| Formula | Symmetry | measured | Functional | Energy of formation [eV/atom] |
|---|---|---|---|---|
| Sr3Mn2Ni4P6 | No. 139 | - | DFT-r2SCAN | -0.91 |
| Ba3CrTe5 | No. 193 | - | r²SCAN+rVV10 | -1.50 |
| bismuth scandium oxide | No. 161 | - | r²SCAN+rVV10 | -2.61 |
| TlAgSe | No. 62 | formation enthalpy -74.3 kJ/mol (298 K, EMF) | optB86b-vdW | -0.23 |